Computed values

r²SCAN+rVV10 with HSE06 band edges predicts that the DyCl3(021)/PbTe(100) heterojunction (remark: 4f levels left out) has a valence offset (film less substrate) of -3.87 eV and a conduction offset (film less substrate) of 0.533 eV.
DFT (r2SCAN) predicts that Ni [Fm-3m] (no spin) has a volume of 10.4 Å³ per atom. Experimentally, Ni (Fm-3m) has a volume of 10.94 Å³/atom (diffraction).
r²SCAN+rVV10 with HSE06 band edges gives V3B2(201) deposited on perovskite CaSnO3(001) (remark: this method failed a lab check: a barrier's change between two metals on one substrate) an electron barrier of 0.249 eV and a hole barrier of 3.96 eV.
DFT (r2SCAN) gives AlSbO4 [I41md] a volume of 10.2 Å³ per atom.
r²SCAN+rVV10 gives C-terminated MoC(0001) (tungsten carbide type) covered by Cu(001) a work of separation of 4.85 J/m², a work of adhesion (at most twice the metal's surface energy) of 4.04 J/m², a contact angle of 0 degrees and a spacing of 1.30 Å.
r²SCAN+rVV10 gives NaCl(100) covered by PdCoO2(01-15) a shortest distance across of 2.45 Å and an interface dipole of 0.879 eV.
r²SCAN+rVV10 gives tetragonal GeO2(110) covered by TiAl(001), fit 4 (remark: this method failed a lab check: work of separation) a work of separation of 3.43 J/m².
r²SCAN+rVV10 gives Pnma CaTiO3(100) on I-42d CuInS2(110), fit 2 a work of separation of 1.09 J/m², a shortest distance across of 2.07 Å and an interface dipole of -1.10 eV.
r²SCAN+rVV10 predicts that SrBiO3(010) covered by PbS(110) has a work of separation of 0.964 J/m², a shortest distance across of 1.67 Å and an interface dipole of 0.531 eV.
r²SCAN+rVV10 gives LaBr3(10-10) covered by In4Sn3O12(001) a work of separation of 0.804 J/m², a shortest distance across of 2.35 Å and an interface dipole of -0.732 eV.
r²SCAN+rVV10 predicts that cubic ZnS(111)A covered by Mo(111), fit 2 has a shortest distance across of 2.38 Å and an interface dipole of 0.516 eV.
r²SCAN+rVV10 with HSE06 band edges predicts that the Mg2SiO4(010)/rhombohedral Al2O3(01-12) heterojunction has a valence offset (film less substrate) of 0.390 eV and a conduction offset (film less substrate) of -1.02 eV.